| Formula | Symmetry | Case | Method | Remark | Calculated energy gap [eV] | measured |
|---|---|---|---|---|---|---|
| ScGa2N3 | Imm2 | - | rSCAN | - | 2.90 | - |
| LaRhP | P63/mmc | - | sX-LDA | - | 0.00 | LaRhP (I41md): band gap = 0 eV (a metal, no gap) |
| LaCo2Al2B | P4/mmm | - | optB88-vdW | - | 0.00 | - |
| Hf3Se2S3Te | P1 | - | HSE06+D3 | - | 1.15 | - |
| Zr2Pt2GaAs | I-42d | fixed Zr2Pt2GaSb cell | HSE06 | - | 1.36 | - |
| ScMnNiRh | Pmmm | - | revTPSS | - | 0.00 | - |
| Al6P5As | P-4m2 | +0.8% uniaxial deformation along [001] | HSE06 | - | 2.10 | - |
| In4Sb3P | Cm | [001] axis strained by +2%, remaining dimensions unchanged | HSE06 | - | 0.00 | - |
| Cs3ClI2 | P-3m1 | - | HSE06 | - | 4.90 | - |
| ZnCdSSe | Cm | - | evGW@r2SCAN | - | 2.58 | Cd0.5Zn0.5S0.5Se0.5 (wurtzite, P63mc): band gap = 2.43 eV (film, 300 K, optical transmission) |
| TiPdGe | P-62m | +2.4% isotropic strain within the (0001) plane | r2SCAN-L | - | 0.00 | - |
| Mg2ZnN2 | I4/mmm | -2% uniaxial deformation along [100] | PBE0-1/3 | - | 2.39 | - |
| AlPS4 | I222 | - | HSE06+D3(BJ) | - | 3.61 | - |
| Hg4ZnSe2Te3 | R3m | - | LC-ωPBE+SOC | - | 3.75 | - |
| MgPd2As | Fm-3m | on the lattice of MgPd2Sb | r2SCAN-L | - | 0.00 | - |
| LaAgTe | P4/nmm | - | PBEsol+D3(BJ) | - | 0.00 | - |
| M-type LuTaO4 | - | -1% uniaxial deformation along [001] | HSE06 | - | 5.75 | - |
| LiVS3 | P1 | - | HSE06 | - | 1.86 | - |
| Cs2SrF4 | I4/mmm | at 2 GPa | rev-vdW-DF2 | - | 5.76 | - |
| zinc-blende AlAs | F-43m | -1% isotropic strain within the (111) plane | LDA | - | 1.32 | unstrained AlAs (cubic, F-43m): band gap = 2.16 eV (indirect) |
| beta-Li3Sb | - | +1% isotropic strain within the (001) plane | evGW0@PBEsol | - | 1.28 | unstrained Li3Sb (β, Fm-3m): band gap = 1.25 eV |
| BaZnO2 | P3121 | -3% uniaxial strain along [1-100], other dimensions held | PBEsol | - | 2.47 | - |
| PtPbS2Se | C2/m | - | HSE06 | doubtful | 0.44 | - |
| MgPdCuGa | F-43m | - | SCAN | - | 0.00 | - |
| zinc-blende AlN | - | +3% uniaxial deformation along [001] | HSE06 | - | 4.44 | unstrained AlN (zincblende, F-43m): band gap = 5.4 eV (0 K) |
| PtPd3 | Pmm2 | - | PBEsol | - | 0.00 | - |
| La2Sc2Sn2N | I4/mmm | - | HSE06 | - | 0.00 | - |
| Na2SrPbCl6 | R3 | +1.12% [11-20]/[1-100] shear strain | HSE06 | - | 5.38 | - |
| Cd3Zn4Te7 | R3m | - | GW (G₀W₀@r2SCAN) | - | 1.87 | - |
| CaMgAsCl | R-3m | - | B3LYP | - | 3.21 | - |
| HfV2C2N | P3m1 | fixed HfTi2C2N cell | optB86b-vdW | - | 0.00 | - |
| YNbS4 | I41/a | - | HSE06 | - | 1.71 | - |